Simulation summary

1. tetragonal MgOsGa₂ [P4₂/mnm, tetragonal]: PBE, from the Fermi surface mean plasma energy ħω_p 2.31 eV
2. 3R-TaS2 [R3m]: r2SCAN, from the Fermi surface mean plasma energy ħω_p 3.04 eV [experimental value: TaS2 (P63/mmc): plasma energy = 2.98 eV (single crystal, in the basal plane, in-plane reflectivity)]
3. hexagonal LuReC₂ [P6₃/mmc, hexagonal]: r2SCAN, from the Fermi surface mean plasma energy ħω_p 2.57 eV
4. hexagonal TiRuB [P-62m, hexagonal]: r2SCAN, from the Fermi surface mean plasma energy ħω_p 2.47 eV
5. tetragonal SrAg₂Bi₂ [P4/nmm, tetragonal]: PBE, from the Fermi surface mean plasma energy ħω_p 3.85 eV
6. orthorhombic Zr₂SnSb₃ [Pmc2₁, orthorhombic]: r2SCAN+rVV10, from the Fermi surface mean plasma energy ħω_p 2.76 eV
7. tetragonal KIr₂As₂ [I4/mmm, tetragonal]: r2SCAN+rVV10, from the Fermi surface mean plasma energy ħω_p 3.48 eV
8. tetragonal Zr₅RuSn₂ [I4/mcm, tetragonal]: r2SCAN+rVV10, from the Fermi surface mean plasma energy ħω_p 2.40 eV
9. hexagonal GeNb₃Te₃ [P6₃/m, hexagonal]: r2SCAN+rVV10, from the Fermi surface mean plasma energy ħω_p 1.67 eV
10. hexagonal Pd₂Tl [P6₃/mmc, hexagonal]: r2SCAN, from the Fermi surface mean plasma energy ħω_p 5.26 eV
11. cubic LiAg₂Ga [Fm-3m, cubic]: r2SCAN, from the Fermi surface mean plasma energy ħω_p 8.56 eV
12. ScMo3C3 [Pm-3m]: r2SCAN, from the Fermi surface mean plasma energy ħω_p 4.17 eV
13. Mn2PtAl [I4/mmm]: r2SCAN, from the Fermi surface mean plasma energy ħω_p 4.18 eV
14. hexagonal La₂CBr [P6₃/mmc, hexagonal]: r2SCAN, from the Fermi surface mean plasma energy ħω_p 3.11 eV
15. Sc5Tl3 [I4/mcm]: r2SCAN, from the Fermi surface mean plasma energy ħω_p 1.72 eV
16. tetragonal ordered VGa₀.₅Al₂.₅ [P4/mmm, tetragonal]: r2SCAN, from the Fermi surface mean plasma energy ħω_p 1.30 eV
17. hexagonal KZrSe₂ [P6₃/mmc, hexagonal]: r2SCAN+rVV10, from the Fermi surface mean plasma energy ħω_p 2.45 eV
18. rhombohedral BiNbS₂ [R3m, rhombohedral]: r2SCAN, from the Fermi surface mean plasma energy ħω_p 5.03 eV
19. rhombohedral Cs₆InPb₈ [R-3, rhombohedral]: r2SCAN+rVV10, from the Fermi surface mean plasma energy ħω_p 2.24 eV
20. trigonal NbIr₂B₂ [P3₁, trigonal]: r2SCAN, from the Fermi surface mean plasma energy ħω_p 2.25 eV
21. hexagonal SnNbS₂ [P6₃/mmc, hexagonal]: r2SCAN, from the Fermi surface mean plasma energy ħω_p 4.22 eV
22. rhombohedral Ca₂Ga₂Te [R-3m, rhombohedral]: r2SCAN, from the Fermi surface mean plasma energy ħω_p 2.40 eV
23. hexagonal LiBa₃N [P6₃/mmc, hexagonal]: r2SCAN+rVV10, from the Fermi surface mean plasma energy ħω_p 2.59 eV
24. TiMo5P2 [I222]: r2SCAN, from the Fermi surface mean plasma energy ħω_p 2.36 eV
25. tetragonal Y₆Ru₂N₃ [P4/mmm, tetragonal]: r2SCAN+rVV10, from the Fermi surface mean plasma energy ħω_p 3.69 eV
26. NaMo6S8 [P-3]: r2SCAN, from the Fermi surface mean plasma energy ħω_p 1.72 eV
27. tetragonal CaPd₂Si₂ [I4/mmm, tetragonal]: r2SCAN, from the Fermi surface mean plasma energy ħω_p 5.30 eV
28. VFeP [Pnma]: r2SCAN, from the Fermi surface mean plasma energy ħω_p 0.72 eV
29. tetragonal CaCu₂Ge₂ [I4/mmm, tetragonal]: r2SCAN, from the Fermi surface mean plasma energy ħω_p 6.01 eV
30. D03 triiron silicide: r2SCAN, from the Fermi surface mean plasma energy ħω_p 6.29 eV
31. SrCaGa6 [Pmm2]: r2SCAN+rVV10, from the Fermi surface mean plasma energy ħω_p 3.85 eV
32. hexagonal LaPtCd [P-62m, hexagonal]: r2SCAN, from the Fermi surface mean plasma energy ħω_p 3.49 eV